Experiment gives ZrSiO4 (I41/amd) a volume of 10.95 Å³/atom (diffraction). With DFT-PBEsol, we obtain for zirconium(IV) silicate (space group Cmmm) a volume of 10 Å³/atom.

Calculations on PbCaNb2O6 (space group P4/mmm) with SevenNet-0 (machine-learned potential) yield a bulk modulus of 165 GPa.

With MACE-MPA-0 (machine-learned potential), we obtain for CrCuSeTe (space group P3m1) an elastic constant C11 of 100.2 GPa, an elastic constant C12 of 58.16 GPa, an elastic constant C13 of 60.72 GPa, an elastic constant C33 of 93.19 GPa and an elastic constant C44 of 2.42 GPa.

With PBE+U, we obtain for FeRh2O4 (space group I41/amd) a volume of 12 Å³/atom.

With DFT-r2SCAN, we obtain for CaNi2O3 (space group Immm) a largest spin moment on one atom of 1.610 μB.

Calculations on Se4VW (space group P-6m2) (fixed TaWSe4 cell) with PBE+D3(BJ) yield a magnetic moment of 0.1 μB/atom.

With DFT-PBE, we obtain for Al3La2O9Sc (space group Cmmm) (under 8 GPa) a volume of 10 Å³/atom.

In experiments on V2O5 (Pmmn), the volume is 12.91 Å³/atom (diffraction). With DFT-PBEsol, we obtain for divanadium pentoxide (space group Cmmm) a volume of 11 Å³/atom.